DFT results

Q: What does HSE give for orthorhombic MoPd3 (space group No. 25) (remark: doubtful: it includes the strain energy of another functional's geometry)?
A: The heat of formation is 0.0 eV atom⁻¹.

Task: estimate the GGA-PBEsol result for tetragonal CoSc2 (space group No. 140).
Answer: heat of formation -0.3 eV atom⁻¹
When it is measured, the formation enthalpy is -80.2 kJ/mol (give or take 0.02, by direct synthesis calorimetry).

Q: What does GGA-PBEsol give for orthorhombic Cs4Au2PBi (space group No. 38)?
A: The heat of formation is -0.4 eV atom⁻¹.

Q: What does GGA-PBEsol give for monoclinic MgCd2ZnSO3 (space group No. 6)?
A: The heat of formation is -1.4 eV atom⁻¹.

Task: estimate the OFR2 result for B19 VPt (space group Pmma).
Answer: heat of formation -0.6 eV atom⁻¹

Q: What does mBEEF give for BaZn2SiGe (space group Imm2)?
A: The heat of formation is -0.2 eV atom⁻¹.

Task: estimate the LAK result for hexagonal Pd3Pt3GeSi2 (space group No. 174).
Answer: heat of formation -0.6 eV atom⁻¹

Task: estimate the GGA-PBEsol result for tetragonal Ni2Cu2Al (space group No. 139).
Answer: heat of formation -0.3 eV atom⁻¹

Task: estimate the PET-OMat-S (machine-learned potential) result for hexagonal MgLaZn (space group No. 189).
Answer: heat of formation -0.3 eV atom⁻¹

Q: What does HSE give for hexagonal TiPtGe (space group No. 186)?
A: The heat of formation is -0.9 eV atom⁻¹.

Task: estimate the N12 result for monoclinic Hg2Ge2P3As (space group No. 5).
Answer: heat of formation 0.0 eV atom⁻¹

Task: estimate the DFT-LDA result for CaAg5 (space group F-43m) (remark: doubtful: it includes the strain energy of another functional's geometry).
Answer: heat of formation -0.1 eV atom⁻¹

Q: What does HSE give for orthorhombic Ga3AlAs2Sb2 (space group No. 35) (remark: doubtful: it includes the strain energy of another functional's geometry)?
A: The heat of formation is -0.3 eV atom⁻¹.

Q: What does PET-OMat-S (machine-learned potential) give for rhombohedral MgCd4Se2Te3 (space group No. 160)?
A: The heat of formation is -0.6 eV atom⁻¹.

Q: What does GGA-PBEsol give for Ga3AlBP5 (space group R3m)?
A: The heat of formation is -0.3 eV atom⁻¹.

Task: estimate the SevenNet-l3i5 (machine-learned potential) result for monoclinic ScCuSnS3 (space group No. 11).
Answer: heat of formation -1.0 eV atom⁻¹

Q: What does HSE give for NiAs-type AuSn (remark: doubtful: it includes the strain energy of another functional's geometry)?
A: The heat of formation is -0.1 eV atom⁻¹.
Experiment gives it a formation enthalpy of -30.51 kJ/mol (273 K, liquid-metal solution calorimetry).

Q: What does RPA@r²SCAN give for SrAuP (space group P-6m2)?
A: The heat of formation is -0.9 eV atom⁻¹.

Task: estimate the r²SCAN result for hexagonal Zr2GaN (space group No. 194).
Answer: heat of formation -1.3 eV atom⁻¹

Task: estimate the r²SCAN result for hexagonal FeNi5 (space group No. 187).
Answer: heat of formation 0.0 eV atom⁻¹

Q: What does DFT-LDA give for Rb2LaBiSe4 (space group P2/m) (remark: doubtful: it includes the strain energy of another functional's geometry)?
A: The heat of formation is -1.3 eV atom⁻¹.

Task: estimate the r²SCAN+D3(BJ)-ATM result for cubic Sr4In6O12Te (space group No. 217) (remark: doubtful: it includes the strain energy of another functional's geometry).
Answer: heat of formation -2.0 eV atom⁻¹

Q: What does WC give for cubic Ba4Ag (space group No. 221)?
A: The heat of formation is 0.0 eV atom⁻¹.

Q: What does HSE give for tetragonal Y2Ag3AuIn2 (space group No. 115)?
A: The heat of formation is -0.5 eV atom⁻¹.